Computed values

## (001)-oriented tetragonal UFeGa5 surface (space group P4/mmm), outermost layer half a plane of Fe, subsurface 2 Ga
r²SCAN results
work function: 4.07 eV

## (001)-oriented tetragonal SrMgPdSn2 surface (space group P4/nmm), outermost layer half a plane of Sr, subsurface Sn
r²SCAN results
work function: 3.17 eV

## (11-21)-oriented hexagonal LaPt3Al2 surface (space group P6/mmm), outermost layer Pt, subsurface LaPt2Al2
r²SCAN results
work function: 4.08 eV

## (110)-oriented tetragonal Fe5Si2B surface (space group I4/mcm), outermost layer half a plane of Fe2Si2, subsurface 2 Fe
r²SCAN results
work function: 4.54 eV

## (110)-oriented orthorhombic HgCd2O3 surface (space group Imm2), outermost layer half a plane of Hg, subsurface O
r²SCAN results
work function: 6.03 eV

## (101)-oriented orthorhombic Li2TaO3 surface (space group Immm), outermost layer half a plane of TaO, subsurface LiO
r²SCAN results
work function: 2.83 eV

## (100)-oriented cubic Cs surface (space group Im-3m), outermost layer half a plane of Cs, subsurface Cs
r²SCAN results
work function: 1.90 eV
experimental value: Cs (Im-3m): work function = 1.95 eV

## (101)-oriented tetragonal CaLaRh2N2 surface (space group P-4m2), outermost layer Rh, subsurface Ca
r²SCAN results
work function: 3.18 eV

## (110)-oriented monoclinic Cu2ZnSnTeSe3 surface (space group Cm), outermost layer Te, subsurface Zn
r2SCAN+rVV10 results
work function: 5.61 eV

## NpRh2Ge2 (space group I4/mmm), (103) surface, ending in Rh over Ge
r²SCAN results
work function: 4.15 eV

## (110)-oriented cubic ScRh3 surface (space group Pm-3m), outermost layer half a plane of Rh, subsurface ScRh
r²SCAN results
work function: 4.21 eV

## (001)-oriented tetragonal Fe2AuAl3 surface (space group P4/mmm), outermost layer Au, subsurface Al
r²SCAN results
work function: 4.98 eV

## (021)-oriented orthorhombic Nb5B6 surface (space group Cmmm), outermost layer half a plane of Nb, subsurface Nb, Nb and B
r²SCAN results
work function: 3.45 eV

## (110)-oriented orthorhombic CuInTiS4 surface (space group Imma), outermost layer InTiS4, subsurface Cu
r²SCAN results
work function: 5.82 eV

## (110)-oriented cubic Sr8Al7 surface (space group P213), outermost layer Sr (out of SrAl), subsurface Sr, Al (out of SrAl) and Sr
r²SCAN results
work function: 2.82 eV

## (101)-oriented orthorhombic CaPdSn surface (space group Pnma), outermost layer Ca, subsurface Pd, Ca and Sn
r²SCAN results
work function: 3.03 eV

## (105)-oriented tetragonal Ba3Gd2O7 surface (space group I4/mmm), outermost layer half a plane of Ba, subsurface 5 O
r²SCAN results
work function: 4.46 eV

## (100)-oriented orthorhombic La5Ge2C2 surface (space group Pbam), outermost layer La, subsurface La and GeC
r²SCAN results
work function: 2.60 eV

## BaPd3Cu2 (space group P6/mmm), (0001) surface, ending in BaCu2 over 3 Pd
r²SCAN results
work function: 3.39 eV

## (100)-oriented tetragonal Mg2AgSn surface (space group P4/mmm), outermost layer 2 Mg, subsurface AgSn
r²SCAN results
work function: 3.46 eV

## MnInCr4S8 (space group F-43m), (100) surface, ending in In over Cr2S2
r²SCAN results
work function: 4.20 eV

## La8Nb7O22 (space group Ccc2), (110) surface, ending in O over O and NbO
r²SCAN results
work function: 2.37 eV

## (100)-oriented tetragonal Mg8Ga surface (space group I4/mmm), outermost layer Mg2Ga, subsurface 2 Mg
r²SCAN results
work function: 3.75 eV

## (0001)-oriented hexagonal Zr4AlC3 surface (space group P63/mmc), outermost layer Zr, subsurface C
r²SCAN results
work function: 4.57 eV

## (10-10)-oriented trigonal TiNbC surface (space group P3m1), outermost layer Ti, subsurface C
r²SCAN results
work function: 3.24 eV

## (111)-oriented L21 Co2FeSi surface, outermost layer half a plane of Fe, subsurface Co
r²SCAN results
work function: 3.99 eV

## MgCuSn (space group F-43m), (111) surface, ending in Sn over Cu
r²SCAN results
work function: 4.43 eV

## Zr2Nb2C3 (space group C2/m), (100) surface, ending in half a plane of C over Zr
r²SCAN results
work function: 4.88 eV

## (100)-oriented cubic Y3Ni6Ga2 surface (space group Im-3m), outermost layer Y4Ni4, subsurface 4 Ni
r²SCAN results
work function: 3.11 eV

## (0001)-oriented hexagonal Ba3YIr2O9 surface (space group P63/mmc), outermost layer Ir, subsurface BaO3
r²SCAN results
work function: 4.58 eV

## (110)-oriented tetragonal HoNiB4 surface (space group I4/mmm), outermost layer half a plane of B, subsurface Ni
r²SCAN results
work function: 4.86 eV

## MgPd5Te (space group P4/mmm), (001) surface, ending in half a plane of Te over 2 Pd
r²SCAN results
work function: 4.93 eV